Calculated properties

According to GGA-PBEsol, KCd2Zn2As3 [R-3m] has a volume of 23.8 Å³/atom.

At the MACE-MPA-0 (machine-learned potential) level, intermetallic YbZnPb [P63mc, hexagonal] shows a volume of 25.2 Å³/atom.

According to PET-OMat-S (machine-learned potential), hafnium selenide (HfSe) [I41md, tetragonal] has a volume of 19.5 Å³/atom.

At the r²SCAN level, SnCd4S3Te2 [R3m, rhombohedral] shows a volume of 24.1 Å³/atom.

At the rev-vdW-DF2 level, ZrHfI4Cl2 [C2, monoclinic] shows a volume of 34.5 Å³/atom.

At the r²SCAN level, V2Ti2O7 [C2/m] shows a volume of 12.0 Å³/atom.

According to PET-OMat-S (machine-learned potential), NiSn3 [P63/m] has a volume of 22.8 Å³/atom.

According to GGA-PBEsol, A15 Mo3Ge [Pm-3n] has a volume of 14.8 Å³/atom.

According to PET-MAD-S 1.6 (machine-learned potential), AuAg5Zn6 [C2/m] (remark: doubtful) has a volume of 15.6 Å³/atom.

According to GGA-PBEsol, intermetallic Ag3ZnIn3 [P63/mmc, hexagonal] has a volume of 19.8 Å³/atom.

At the PET-OMat-S (machine-learned potential) level, calcium iridium silicide (CaIr4Si2) [P42/mnm, tetragonal] shows a volume of 16.0 Å³/atom.

At the rVV10 level, GaAl5In2Se4S4 [Cm, monoclinic] shows a volume of 25.0 Å³/atom.

According to r²SCAN, lead ruthenium bismuth oxide (Pb2RuBiO6) [P21/c, monoclinic] (remark: not the ground state) has a volume of 14.5 Å³/atom.

According to MACE-MPA-0 (machine-learned potential), cesium cadmium titanium oxide (Cs2CdTiO4) [I-4, tetragonal] has a volume of 21.4 Å³/atom.

At the SevenNet-0 (machine-learned potential) level, CsAgBiCl6 [C2] shows a volume of 38.3 Å³/atom.

According to r²SCAN, intermetallic MgPtGa3 [I4mm, tetragonal] has a volume of 17.7 Å³/atom.

At the GGA-PBEsol level, TiCoNiCu [P4mm] shows a volume of 11.7 Å³/atom.

According to r²SCAN, Zr4CuC2N [R-3m] has a volume of 14.2 Å³/atom.

According to GGA-PBEsol, cesium nickel oxide (Cs4NiO4) [C2/m, monoclinic] has a volume of 22.5 Å³/atom.

According to HISS, La2SnO5 [Pbam] has a volume of 13.4 Å³/atom.

According to GGA-PBEsol, intermetallic Zr2Co2Cu [P4/mbm, tetragonal] has a volume of 15.0 Å³/atom.

At the GGA-PBEsol level, barium palladium oxide (BaPd3O4) [Pm-3n, cubic] shows a volume of 13.0 Å³/atom.

According to HSE06, magnesium cadmium zinc sulfide (MgCd3Zn2S6) [P31m, trigonal] has a volume of 23.1 Å³/atom.

At the PET-OMat-S (machine-learned potential) level, intermetallic CaZn2Al2 [P4/nmm, tetragonal] shows a volume of 19.7 Å³/atom.

According to GGA-PBEsol, GaAl3Cu4Ir4Zr4 [P-43m, cubic] has a volume of 15.3 Å³/atom.

In the lab, Na3AuO2 (P42/mnm) shows a volume of 17.97 Å³/atom (diffraction). At the GGA-PBEsol level, Na3AuO2 [P42/mnm] shows a volume of 17.8 Å³/atom.

At the r²SCAN level, L12 triiron aluminide [Pm-3m, cubic] shows a volume of 12.1 Å³/atom.

At the PET-MAD-S 1.6+D3(BJ) (machine-learned potential) level, In2Ga2Se5Te [Cm] shows a volume of 26.7 Å³/atom.

According to PET-OMAD-S (machine-learned potential), AlIn5AsP3Sb2 [Pm, monoclinic] has a volume of 27.8 Å³/atom.

According to GGA-PBEsol, Fr3RbCu3Ag [Fmmm] has a volume of 37.0 Å³/atom.

In experiments on KSmPdO3 (C2/m), the volume is 15.23 Å³/atom (294 K, diffraction). At the GGA-PBEsol level, potassium samarium palladium oxide (KSmPdO3) [C2/m, monoclinic] shows a volume of 15.0 Å³/atom.

According to r²SCAN, nickel tantalum oxide (NiTaO4) [I41md, tetragonal] has a volume of 10.6 Å³/atom.